When Ti(H2PO4)(PO4) (space group P21/c) is calculated with r2SCAN+rVV10, the NN H–O separation is 0.98 Å, the NN P–O separation is 1.50 Å and the NN Ti–O separation is 1.89 Å.
We ran r²SCAN on YNi4Pt (space group Cmmm) and found that its Js is 0.25 T and its spin polarization ratio at the Fermi level is -49 %.
When Rb3Ce2PuS6 (space group C2/m, No. 12) is calculated with r2SCAN+rVV10, the cell volume per atom is 29.2 Å³ per atom.
We ran r2SCAN+rVV10 on CdTe (space group P6422) and found that its shear elastic modulus is 18.5 GPa, its elastic modulus (E) is 49.2 GPa, its Poisson's ratio is 0.33, its volumetric mass density is 6.47 g cm⁻³, its bulk modulus of elasticity is 47.8 GPa and its universal anisotropy factor AU is 0.07. Experimentally, CdTe (F-43m) has a shear modulus of 13.9 GPa (polycrystal), a Young's modulus of 36.5 GPa (polycrystal, 298 K, hot-pressed Irtran) and a Poisson's ratio of 0.4. Experimentally, CdTe (cubic, F-43m) has a density of 5.85 g/cm³. Experimentally, CdTe (zincblende, F-43m) has a bulk modulus of 42 GPa (powder, high-pressure XRD).
We ran r²SCAN on ScTi2Zn6 (space group P6/mmm, No. 191) and found that its occupation n_3d per Sc atom is 2.3, its mean energy of the filled scandium 3d states measured from the Fermi level is -1.87 eV, its occupation n_3d per Ti atom is 3.2, its mean energy of the filled titanium 3d states measured from the Fermi level is -1.45 eV, its occupation n_3d per Zn atom is 9.9 and its mean energy of the filled zinc 3d states measured from the Fermi level is -7.44 eV.
When Ca2TaIr4Ga3 (space group P-4m2, No. 115) is calculated with r²SCAN, the calculated band-gap energy (incl. SOC) is 0.00 eV.
We ran r²SCAN on HfZrNiSi2 (space group C2/m, No. 12) and found that its reflectance (λ = 450 nm) is 44 %, its reflectance (λ = 550 nm) is 49 %, its reflectance (λ = 633 nm) is 51 % and its reflectance (λ = 650 nm) is 50 %.
We ran r2SCAN+rVV10 on Y5CoBi2 (space group Pnma, No. 62) and found that its occupation n_6p per Bi atom is 3.8 and its mean energy of the filled bismuth 6p states measured from the Fermi level is -3.02 eV.